Simulation summary

crystal & symmetry & functional & remark & result & observed \\
\hline
AgBa$_{2}$Li$_{2}$AsTe$_{2}$ (01-16) & P-3m1, trigonal & r2SCAN+rVV10 & - & surface formation energy 0.55 J/m2 & - \\
HfNb$_9$C$_2$P$_7$SBr(0001) surface & No. 160 & r2SCAN+D4 & - & surface formation energy 0.25 J/m2 & - \\
Ge$_3$SeS$_2$ & No. 12 & DFT-HSE06 & - & computed E$_g$^dir 0.68 eV & - \\
Al$_{16}$BiAg$_{15}$Se$_{24}$S$_{8}$ & P1, triclinic & r2SCANh & - & formation enthalpy -0.80 eV per atom & - \\
Mn$_2$O$_3$ & No. 15 & DFT-HSE06 & - & maximum magnetic moment on an individual atom 3.24 μB; spontaneous magnetization 0.00 T; energy by which FM order is favored over the best competing order -49 meV per magnetic atom & Mn2O3 (Pbca): ordered moment = 3.3 μB (for Mn, 2 K, neutron powder diffraction) \\
ZnNiIn4Al4F30 & P-1 & r2SCAN+rVV10 & - & average volume per atom 11.7 Å3/atom & - \\
BiCdO$_2$I & No. 99 & r2SCAN+D4 & - & formation enthalpy -1.17 eV per atom & - \\
K$_2$B$_4$N$_5$H & No. 62 & DFT-r2SCAN & with most of the surface rearranged & average surface energy of the equilibrium crystal shape 0.46 J/m2; surface area fraction of the dominant form on the equilibrium crystal shape 46 %; degree of flatness of the equilibrium particle shape 1.15; particle elongation (Gibbs–Wulff construction) 3.67; Wulff shape sphericity Ψ 0.73; 5 nm particle formation energy -0.938 eV per atom & - \\
In$_3$W$_4$Se$_{11}$ & No. 150 & vdW-DF3-opt2 & - & formation enthalpy -0.51 eV per atom & - \\
BiInSe$_2$ & No. 11 & r2SCAN+rVV10 & - & calculated density 7.29 g/cm³; signed distance to the hull of all other phases (positive above) 106 meV/atom; cohesive energy of the solid 3.06 eV per atom & - \\
Y$_2$C & No. 166 & DFT (LDA) & - & shear modulus of elasticity 27 GPa; Young's modulus E 70 GPa & - \\
Mg$_2$Te$_3$O$_8$ & No. 15 & DFT-HSE06 & - & computed E$_g$^dir 4.86 eV; computed E$_g$ (with SOC) 4.76 eV & - \\
La$_3$CuSiS$_7$(10$\bar{1}$2) surface & No. 173 & DFT-r2SCAN & - & surface formation energy 0.74 J/m2 & - \\
LuAgS$_2$ & No. 62 & DFT-HSE06 & - & computed band gap 3.03 eV & - \\
BaSr$_2$(O$_2$)$_3$ & No. 12 & DFT-r2SCAN & - & calculated density 5.09 g/cm³; signed distance to the hull of all other phases (positive above) 15 meV/atom; cohesive energy of the solid 4.60 eV per atom & - \\
MoSn$_{15}$Ge$_{32}$Si$_{16}$ & No. 81 & DFT-r2SCAN & - & maximum magnetic moment on an individual atom 1.46 μB; spontaneous magnetization 0.00 T; energy by which FM order is favored over the best competing order -4 meV per magnetic atom & - \\
ScAlO$_3$ perovskite & - & first-order quasi-harmonic phonons in HSE06 (with r2SCAN's k-mesh correction) & - & HSE06 equilibrium volume at room temperature with phonon contributions 9.36 Å3/atom; HSE06 share of the thermal expansion from γ > 0 modes offset by γ < 0 modes at room temperature 0.00 % & volume = 9.30 Å³/atom (293 K, diffraction) \\
PbSb2O6-type CaSb2O6 & P-31m & DFT-r2SCAN & - & magnetization M 0.00 Bohr magnetons per atom & - \\
Ru$_3$Pt(0001) surface & No. 166 & DFT-r2SCAN & on (0001), next to Pt & r2SCAN H$_2$O(g) dissociative chemisorption barrier 0.98 eV; r2SCAN H$_2$O* dissociation barrier 1.23 eV; r²SCAN transition state energy for dissociative chemisorption of H$_2$O 0.98 eV; adsorption energy ΔE$_{ads}$ of H$_2$O dissociated into neighboring fragments, calculated with r2SCAN 0.70 eV & - \\
Ag$_{12}$Cd$_6$Sn$_4$TaMoTe$_{12}$Se$_{12}$ & No. 5 & r2SCAN+rVV10 & - & calculated density 6.01 g/cm³; signed distance to the hull of all other phases (positive above) 131 meV/atom; cohesive energy of the solid 3.11 eV per atom & - \\
GaAl(BO$_3$)$_2$ & No. 9 & DFT-r2SCAN & - & calculated density 3.29 g/cm³; signed distance to the hull of all other phases (positive above) 96 meV/atom; cohesive energy of the solid 6.14 eV per atom & - \\
Ba6Al2Te3O18 & Immm & DFT-r2SCAN & - & formation enthalpy -2.43 eV per atom & - \\
Ba$_3$Bi$_2$Se$_6$ & No. 12 & r2SCAN+rVV10 & - & average volume per atom 32.8 Å3/atom & - \\
Ta$_2$CdC & No. 164 & DFT-PBEsol & - & bulk modulus B$_0$ 178 GPa & - \\